DFT results

| Crystal | Symmetry | Case | Method | Remark | Volume per atom [Å^3/atom] | measured |
|---|---|---|---|---|---|---|
| Be | P4_2/mnm | - | PBE | - | 8.1 | Be (P63/mmc): volume 8.11 Å³/atom (diffraction) |
| half-Heusler NiSiTi | - | -0.8% uniaxial strain along [111] | PET-MAD-S 1.6 (machine-learned potential) | - | 14.1 | unstrained NiSiTi (Pnma): volume 13.19 Å³/atom (diffraction) |
| Fe3Co2Ni7 | Pmmm | -2% biaxial strain in the (001) plane | PBE | - | 10.9 | - |
| ZrTiN2 | P2/m | - | MACE-MPA-0 (machine-learned potential) | - | 11.0 | - |
| NbWSSe3 | P3m1 | - | GFN1-xTB (tight binding) | - | 17.8 | - |
| InPbSr | Pnma | - | MACE-MPA-0 (machine-learned potential) | - | 33.1 | - |
| Ga2TeSe | R3m | - | PBE+D3(BJ) | - | 27.2 | - |
| LaTe | Pm-3m | - | LDA | - | 29.0 | LaTe (Fm-3m): volume 32.91 Å³/atom (diffraction) |
| Mo2NbSe8W | Pmm2 | +0.75% biaxial strain in the (010) plane | rVV10 | - | 21.9 | - |
| 4H-Si | P63/mmc | - | r2SCAN | - | 20.1 | Si (Fd-3m): volume 20.02 Å³/atom (diffraction) |
| MoNbSe4 | P-6m2 | +1.5% biaxial strain in the (0001) plane | rev-vdW-DF2 | - | 21.8 | - |
| B2 WMo | Pm-3m | - | AM05 | - | 15.5 | - |
| cubic perovskite Cl3CsSn | - | - | PBE | - | 35.8 | volume 33.35 Å³/atom (diffraction) |
| Fe4Ni | I4/mmm | - | PET-OMat-S (machine-learned potential) | - | 11.6 | - |
| C2K2Pt | P-3m1 | - | PBE | - | 24.6 | - |
| In2Ga2AsBi3 | Imm2 | at 0.5 GPa | PBE | - | 29.2 | - |
| fcc Co | - | - | PBE | - | 11.0 | volume 11.13 Å³/atom (diffraction) |
| alpha-NiS | - | started as P63mc | r2SCAN | - | 13.2 | volume 13.71 Å³/atom (300 K, diffraction) |
| IMn2P | R-3m | - | PBEsol | not the ground state | 17.3 | - |
| Fe | Fm-3m | - | TPSS | doubtful | 10.0 | volume 11.58 Å³/atom (diffraction) |
| Mo3O | P-31c | - | PET-OMAD-S (machine-learned potential) | - | 13.0 | - |
| Li2Pd7Pt7 | C2 | +1% biaxial strain in the (001) plane | PBEsol | - | 14.5 | - |
| HfO4Si | P2 | -1.5% uniaxial strain along [010] | PET-OMAD-S (machine-learned potential) | - | 18.5 | unstrained HfO4Si (I41/amd): volume 10.73 Å³/atom (diffraction) |
| ordered MoSe1.25S0.75 | Cm | -1% uniaxial strain along [010] | rev-vdW-DF2 | - | 19.5 | - |